Formula, Symmetry, Case, Theory, Calculated Eg (direct) [eV], lab value
InAlP₂, "P4̄m2, no. 115", +1% uniaxial strain along [001], GW (G0W0 from PBE), 2.469, "Al0.5In0.5P (alloy, F-43m): smallest direct gap 2.69 eV (film, 5 K)"